Simulation summary

rhombohedral GaTe (R3m) / PBE+D3(BJ) / density: 5.500 g/cm³ / mean distance to the nearest neighbour: 2.563 Å / lattice constant a: 4.079 Å / lattice constant c: 24.80 Å / mean distance from the Te site to its 3 nearest neighbours: 2.680 Å; vs measured: GaTe (monoclinic, C2/m): density = 5.44 g/cm³
CuAu-I ordered InGaAs₂ / DFT (PBEsol) / volume: 25.4 Å³/atom
tetragonal MgSn₃Cd₂O₆ (P4mm), at a pressure of 4.5 GPa / PBE+D3(BJ) / lattice constant a: 3.945 Å / lattice constant c: 11.33 Å / density: 6.604 g/cm³ / mean distance to the nearest neighbour: 2.168 Å / shortest distance from Sn to its first shell of neighbours: 2.237 Å / longest distance from Sn to its first shell of neighbours: 2.276 Å
wurtzite GaN (P6₃mc) / GFN1-xTB (tight binding) / shear modulus (Hill average): 52.91 GPa / Young's modulus (Hill average): 134.4 GPa / elastic constant C11: 175.5 GPa / elastic constant C12: 64.39 GPa / elastic constant C13: 49.34 GPa / elastic constant C33: 201.1 GPa; vs measured: shear modulus = 120 GPa (isotropic average), Young's modulus = 323 GPa (single crystal, 298 K), C11 = 390 GPa (single crystal, 300 K), C12 = 145 GPa (298 K), C13 = 106 GPa (wurtzite, single crystal, bulk), C33 = 398 GPa (wurtzite)
orthorhombic Tl₂ClI (Amm2), uniaxial strain ε = -1.5% along [100] / DFT (LDA) / hole mass (harmonic mean over directions): 0.296 m_e / energy relative to the unstrained cell: 0.322 meV/atom / uniaxial stress, positive in tension: -0.220 GPa
Sc₂Te₃, free-standing 2D crystal, uniaxially strained by +2% along a shortest lattice vector, transverse dimensions unchanged / DFT (PBE) (remark: without LO-TO splitting) / highest zone-center phonon frequency: 238 cm-1
monoclinic InGa₂Al₂Sb₅ (Cm) / PET-MAD-S 1.6+D3(BJ) (machine-learned potential) / elastic Debye temperature: 240.4 K
Ti2Al3C4 (P63/mmc) / PW91 / density of states within about 0.4 eV of the Fermi level: 0.164 states/eV per atom
orthorhombic Sc₂Se₃ (Pnma), -2% (100) biaxial strain / PBE0 / calculated band gap: 1.66 eV; vs measured: unstrained Sc2Se3 (Fddd): band gap = 2.13 eV
Li3Ti2VO6 (C2/m) / PBE+U / largest spin moment on one atom: 2.420 μB
orthorhombic Cu₃AsSe₂S₂ (Cmm2) / DFT (PBE) / volume: 20.5 Å³/atom
monoclinic Ba₃Pb₃Nb₄S₁₆ (C2/m) / DFT (PBEsol) / hole mass (harmonic mean over directions): 1.222 m_e
hexagonal LaIr₃GeSi (P6/mmm), -1.5% (0001) biaxial strain / DFT (PBEsol) / energy relative to the unstrained cell: 9.198 meV/atom / mean in-plane stress, positive in tension: -5.875 GPa
cubic FeO (Fm3̄m), starting from the halite prototype / DFT (r2SCAN) / calculated band gap: 0.00 eV
cubic Sr₄GeBr₄ (P4̄3m), lattice fixed to that of Ca₄GeBr₄ / DFT (LDA) / calculated smallest direct gap: 0.187 eV
Sn5Si3 (P-43m) / DFT (PBE) / shear modulus (Hill average): 29.63 GPa / Young's modulus (Hill average): 73.79 GPa / elastic constant C11: 77.88 GPa / elastic constant C12: 33.49 GPa / elastic constant C44: 35.95 GPa / Poisson's ratio (Hill average): 0.245
monoclinic Mg₂GeSiN₄ (P2₁), +1% (010) biaxial strain / PBE0@PBE / calculated band gap: 5.38 eV
trigonal Cu₂GaAlO₄ (P3̄m1) / SevenNet-0+D3(BJ) (machine-learned potential) / volume: 10.5 Å³/atom
trigonal Ta₂SSe₃ (P3m1) / PBE+D3(BJ) / density: 8.578 g/cm³ / mean distance to the nearest neighbour: 2.552 Å / lattice constant a: 3.394 Å / lattice constant c: 12.24 Å / mean distance from the Ta site to its 6 nearest neighbours: 2.564 Å
orthorhombic Mn₂GaAl (Pmmm), magnetic moments reversed on every other (010) plane / RPBE / net magnetic moment: 0.00 μB/atom
CuCrS2 (P-3m1) / DFT (PBEsol) / largest spin moment on one atom: 2.695 μB; vs measured: CuCrS2 (R3m): ordered moment = 2.37 μB (for Cr, by neutron diffraction)
trigonal Al₃P₂As (P3m1), -1.2% (0001) biaxial strain / DFT (PBEsol) / lowest optical phonon at the zone centre (negative if imaginary): 72.90 cm⁻¹ / mean electronic relative permittivity: 8.679
monoclinic Cu₂In₃ (C2/m) / DFT (r2SCAN) / calculated band gap: 0.00 eV
orthorhombic Al₄Sb₃As (Amm2), -0.8% (001) biaxial strain / PET-OMAD-S (machine-learned potential) / energy relative to the unstrained cell: 0.892 meV/atom / mean in-plane stress, positive in tension: -0.650 GPa